hexagonal Nb4AuSiC2 in P-6m2, neutral antisite Si on the C sublattice, 32-atom cell, from the pure elements
functional: r2SCAN+SOC
ΔE_f: 3.10 eV

Fe2Pt2Pd5 in C2/m, (010) surface, 3.8 Å film
functional: DFT (r2SCAN)
N(E) within ~0.2 eV of E_F: 0.671 states/eV per atom
spin polarisation of the electronic states near the Fermi level: -26.71 %

ScCu4Al in F-43m, neutral Cu-on-Sc antisite, 24-atom cell
functional: hybrid DFT (HSE06)
N(E) within ~0.4 eV of E_F: 0.303 states/eV per atom

monoclinic Ba2Bi2S5 in C2/m, (110) slab, 9.7 Å film
functional: DFT (PBEsol)
CBM depth below vacuum: 2.59 eV

trigonal Zr3Ni4Si2 in P31m, neutral antisite Ni on the Zr sublattice, 27-atom cell
functional: hybrid DFT (HSE06)
N(E) within ~0.4 eV of E_F: 0.519 states/eV per atom

SrTcO3 in Imma, neutral Sr vacancy, 30-atom cell
functional: PBEsol+DMFT
maximum dynamically screened moment of a d shell in the paramagnetic state: 1.685 μ_B
maximum short-time (τ = 0) d-shell moment: 2.276 μ_B

hexagonal Mo4GaGeC2 in P-6m2, (11-20) slab, 6.2 Å film
functional: r2SCAN+SOC
N(E) within ~0.2 eV of E_F: 0.690 states/eV per atom

monoclinic ordered In0.25Ga0.375Al0.375N in Cm, neutral antisite Al on the Ga sublattice (site 2 of 3), 32-atom cell
functional: BLYP
calculated largest gap near E_F: 1.723 eV
calculated E_gap (HOMO-LUMO): 1.723 eV

tetragonal MgV2O4 in I41/amd, Al substitutional on Mg, 1 in 4
functional: MS-B86bl
remark: not the ground state; doubtful: it includes the strain energy of another functional's geometry
substitutional energy: -0.20 eV

kotulskite (PdTe)
functional: DFT (r2SCAN)
cell length a: 4.182 Å
unit cell dimension c: 5.740 Å
measured: a = 4.152, c = 5.671 Å (NiAs-type hexagonal, powder X-ray diffraction)

trigonal La3Cu8Zn in P3m1, neutral antisite La on the Cu sublattice (next to 6 Cu and 6 La), 36-atom cell, from the pure elements
functional: hybrid DFT (HSE06)
remark: doubtful: it includes the strain energy of another functional's geometry
ΔE_f: 1.79 eV

hexagonal LaZnSi in P63/mmc, neutral Zn vacancy, 24-atom cell
functional: DFT (PBEsol)
N(E) within ~0.4 eV of E_F: 0.658 states/eV per atom

Sc2PtPd in Fm-3m, (110) surface, 13.8 Å film
functional: DFT (r2SCAN)
vacuum work function: 3.62 eV

tetragonal Hf5Se4 in I4/m
functional: MGGAC
N(E) within ~0.4 eV of E_F: 0.477 states/eV per atom

monoclinic ordered Hg0.4Zn0.6Se0.2S0.4Te0.4 in Cm
functional: DFT (PBEsol)
average volume per atom: 25.5 Å3/atom

trigonal ordered In0.5Ga0.5Se0.5Te0.5 in P3m1
functional: rVV10
remark: doubtful: it relaxed to a cell whose proportions differ from the given one's by over 8%
bulk modulus B: 28 GPa

trigonal AlSnO3 in P-31m, (10-11) slab, 10.8 Å film
functional: r2SCAN+D3(BJ)-ATM
surface energy σ: 1.69 J/m^2

cubic NbNi5 in F-43m, neutral Ni vacancy (6-fold site), 24-atom cell, Nb-rich
functional: MACE-MPA-0 (machine-learned potential)
ΔE_f: 1.13 eV

hexagonal Ag3ZnIn3 in P63/mmc, (0001) slab, 4.5 Å film
functional: DFT (r2SCAN)
mean nearest-neighbour (NN) spacing: 2.766 Å
vertical distance between the film's topmost and bottommost nuclei: 2.307 Å
shortest nearest-neighbor distance: 2.755 Å

trigonal Cs2KI3 in P-3m1
functional: PET-OMat-S (machine-learned potential)
average volume per atom: 55.6 Å3/atom

cubic Mn4N in Pm-3m, Bi substitutional on Mn (12-fold site), 6.25% Bi
functional: OFR2
remark: doubtful
N(E) within ~0.4 eV of E_F: 0.828 states/eV per atom
spin polarisation of the electronic states near the Fermi level: 18.29 %
total magnetic moment per cell: 1.798 μ_B
highest spin magnetic moment among all atomic sites: 3.180 μ_B

tetragonal CsK2OsO4 in I-4m2, (100) slab, 12.8 Å film
functional: hybrid DFT (HSE06)
CBM depth below vacuum: 2.84 eV

monoclinic V9Mo2 in C2/m, (110) slab, 7.9 Å film
functional: rev-vdW-DF2
vacuum work function: 4.35 eV

monoclinic BaTeI in C2/m, Se substitutional on I, 1 in 10
functional: hybrid DFT (HSE06)
highest spin magnetic moment among all atomic sites: 0.090 μ_B

Zr5Rh4Cu in P4/mmm, (110) surface, 9.3 Å film
functional: hybrid DFT (HSE06)
N(E) within ~0.2 eV of E_F: 0.537 states/eV per atom

hexagonal Ca2AgAuAs2 in P-6m2, (11-20) slab, 6.6 Å film
functional: MS0
remark: doubtful: it includes the strain energy of another functional's geometry
surface energy σ: 0.93 J/m^2

monoclinic LiMnF4 in P21/c, (010) slab, 9.3 Å film
functional: DFT (PBEsol)
highest spin magnetic moment among all atomic sites: 3.331 μ_B

WFePt2 in I4/mmm, (100) surface, 7.5 Å film
functional: DFT-LDA
N(E) within ~0.2 eV of E_F: 0.896 states/eV per atom
spin polarisation of the electronic states near the Fermi level: -24.00 %
highest spin magnetic moment among all atomic sites: 2.377 μ_B

monoclinic Ba2HgAsSb in P21/m, (010) slab, 14.1 Å film
functional: hybrid DFT (HSE06)
surface energy σ: 0.57 J/m^2

Pd3In in Pm-3m
functional: DFT-LDA
N(E) within ~0.4 eV of E_F: 0.777 states/eV per atom

monoclinic LaIr4Zn8 in C2/m, In substitutional on Zn (next to 4 Ir and 6 Zn), 1 in 16
functional: DFT (PBEsol)
N(E) within ~0.4 eV of E_F: 0.445 states/eV per atom

rhombohedral Mg3Zn4S2Se5 in R3m, neutral Zn vacancy (site 3 of 4), 42-atom cell
functional: DFT-LDA
remark: doubtful
total magnetic moment per cell: 0.000 μ_B